Computed values

MnRh2Al3 [P4/mmm], +0.75% biaxial strain in the (001) plane by DFT (PBEsol) -> total magnetic moment per atom 0.27 Bohr magnetons per atom
tetragonal Mn-Ru compound MnRu [P4/mmm, #123] by DFT (PBEsol) -> total magnetic moment per atom 0.00 Bohr magnetons per atom
tetragonal CoLuPO [P4/nmm, #129], +1.5% biaxial strain in the (001) plane, other dimensions held by DFT-LDA -> total magnetic moment per atom 0.11 Bohr magnetons per atom
cubic Mn-Cu-Ga compound MnCu2Ga [Fm-3m, #225] by DFT (PBEsol) -> total magnetic moment per atom 0.88 Bohr magnetons per atom
cubic V-Ru-Ir-Ga compound VRuIrGa [F-43m, #216] by PBEsol+SOC -> total magnetic moment per atom 0.24 Bohr magnetons per atom
monoclinic gold manganese oxide AuMnO2 [C2/m, #12] by SCAN (remark: not the ground state) -> total magnetic moment per atom 1.00 Bohr magnetons per atom
tetragonal Co-Ru-Au compound CoRuAu2 [I-4m2, #119], on the lattice of RuRhAu2 by r2SCAN+SOC -> total magnetic moment per atom 1.05 Bohr magnetons per atom
RuCo2Ag [P3m1], at 3 GPa by OFR2 -> total magnetic moment per atom 0.78 Bohr magnetons per atom
trigonal TiCrSi2C4 [P3m1, #156] by BLYP -> total magnetic moment per atom 0.24 Bohr magnetons per atom
CuAl2-type iron digermanide, +1.6% biaxial strain in the (110) plane by HSEsol -> total magnetic moment per atom 0.70 Bohr magnetons per atom
trigonal CrSeTe [P3m1, #156] by r2SCAN+rVV10 -> total magnetic moment per atom 0.82 Bohr magnetons per atom
orthorhombic V2K2Br5Cl [Amm2, #38], on the lattice of Rb2V2Br5Cl by HSE06 hybrid DFT -> total magnetic moment per atom 0.60 Bohr magnetons per atom
trigonal RuPbTeO6 [P312, #149] by r2SCAN+SOC -> total magnetic moment per atom 0.22 Bohr magnetons per atom
MnRu2Ga [R-3m] by N12 -> total magnetic moment per atom 0.00 Bohr magnetons per atom
monoclinic zinc nickel oxide Zn5NiO6 [C2/m, #12], +3% shear strain between [100] and [010] by r2SCAN+rVV10 -> total magnetic moment per atom 0.17 Bohr magnetons per atom
cubic Co-In compound CoIn [Pm-3m, #221] by HSE06 hybrid DFT -> total magnetic moment per atom 0.87 Bohr magnetons per atom
cubic barium iridium zinc oxide Ba2IrZnO6 [Fm-3m, #225] by DFT-LDA (remark: not the ground state) -> total magnetic moment per atom 0.17 Bohr magnetons per atom
1T-MnSe2 [P-3m1], +0.75% biaxial strain in the (0001) plane by DFT-LDA -> total magnetic moment per atom 0.93 Bohr magnetons per atom; vs measured: MnSe2 (P-3m1): saturation moment per atom = 1.3 μB (monolayer, film, approximate, MBE-grown on GaSe-seeded GaAs)
VCo [Pm-3m] by DFT (PBEsol) -> total magnetic moment per atom 0.91 Bohr magnetons per atom
tetragonal rubidium manganese iodide Rb2MnI4 [I4/mmm, #139] by rMS-RPBEl -> total magnetic moment per atom 0.00 Bohr magnetons per atom
rhombohedral Co-Ni compound CoNi3 [R-3m, #166] by MS-PBEl -> total magnetic moment per atom 0.96 Bohr magnetons per atom; vs measured: CoNi3 (alloy, Fm-3m): saturation moment per atom = 0.9625 μB (magnetic induction)
tetragonal Hf-Ti-Mn-Ru compound HfTiMnRu [P4mm, #99] by r2SCAN meta-GGA -> total magnetic moment per atom 0.17 Bohr magnetons per atom
rhombohedral BFO, -0.5% uniaxial strain along [0001] by PBEsol+SOC -> total magnetic moment per atom 0.00 Bohr magnetons per atom; vs measured: BiFeO3 (perovskite): saturation moment per atom = 0.01 μB (in a saturating field, 5 K, weak ferromagnetism of canted antiferromagnet, epitaxial film, SQUID magnetometry)
FeN [I4/mmm] by WC -> total magnetic moment per atom 0.00 Bohr magnetons per atom